r2SCAN+rVV10 run on orthorhombic tantalum nickel selenide (Ta2NiSe5) (space group Cmcm) finished: calculated band gap energy E_g of the free-standing monolayer = 0.00 eV
r2SCAN run on LaCuO2 (space group P63/mmc) finished: V/N = 18.1 Å³/atom [measured: LaCuO2 (R-3m): volume = 18.10 Å³/atom (diffraction)]
HSE06 on a learned potential's paths run on trigonal CrYTeO6 (space group P-31c), Y vacancy hopping, ion charge: 3, path: the easiest finished: migration barrier = 3.41 eV
HSE06 run on monoclinic hafnium oxide, Y–Mg defect pair (Y_Hf–Mg_Hf) (remark: the host may rearrange around Mg_Hf(+1)) finished: pair binding energy (positive means attraction) for Mg_Hf^{+} + Y_Hf^{-} -> (Mg_Hf–Y_Hf)^{0} = 0.68 eV
r2SCAN run on cubic GaCuIrNi (space group F-43m), (1 0 0) facet, terminated by NiIr over CuGa finished: work function = 4.80 eV
r2SCAN run on orthorhombic Fe2ScSi2 (space group Pbcm), (1 1 0) facet, terminated by Si over Fe finished: work function = 3.77 eV
r2SCAN run on orthorhombic ZrNiBaS3 (space group Cmcm), (1 3 0) facet, terminated by Ni over Ba finished: direction-averaged surface stress (tensile positive) = 0.7 N/m
r2SCAN run on orthorhombic PtNiCa (space group Imma), (1 0 1) facet, terminated by a half-occupied layer of Ni over Ca finished: direction-averaged surface stress (tensile positive) = 2.5 N/m
r2SCAN+U run on monoclinic TiMnO4 (space group P21/c), (1 1 -1) facet, terminated by O over MnTiO2 finished: E_surf = 1.05 J m⁻²
DD-RSH-CAM run on CuAu-ordered GaAlAs2 (space group P-4m2), interstitial H finished: trap level E_t − E_v (−/+) = 0.99 eV, trap depth E_c − E_t (−/+) = 1.02 eV
r2SCAN run on rock-salt vanadium nitride, Si at infinite dilution (remark: it replaces V) finished: solution enthalpy at the solid solubility limit = 1.35 eV, solute relaxation volume = -2.0 Å³ per solute atom
r2SCAN run on B4 zinc oxide, N–In defect pair (N_O–In_Zn) finished: pair binding energy (positive means attraction) for In_Zn^{+} + N_O^{0} -> (In_Zn–N_O)^{+} = 0.15 eV, pair binding energy (positive means attraction) for In_Zn^{+} + N_O^{-} -> (In_Zn–N_O)^{0} = 0.83 eV
HSE06 run on triclinic Ge4Se3S (space group P-1), (0 0 1) facet, terminated by 2 Ge over SeS, from the bulk band edges finished: CBM depth below vacuum = 3.55 eV
r2SCAN+rVV10 run on CH3O3PSn (space group P21/c) finished: layer height h from lowest to highest nucleus = 6.68 Å, bulk interlayer spacing = 7.54 Å, minimum interatomic separation between neighbouring layers = 2.46 Å
r2SCAN with HSE06 band edges run on monoclinic CuBaSi2P3 (space group P21/m), S substitutional on P, site 4f at 0.38 0.55 0.25 (remark: further charges may be stable) finished: trap level E_t − E_v (−/+) = 0.98 eV, trap depth E_c − E_t (−/+) = 0.15 eV
HSE06 run on rhombohedral GaZnAsS (space group R3m), H at an interstitial site finished: trap level E_t − E_v (−/+) = 1.23 eV, trap depth E_c − E_t (−/+) = 0.69 eV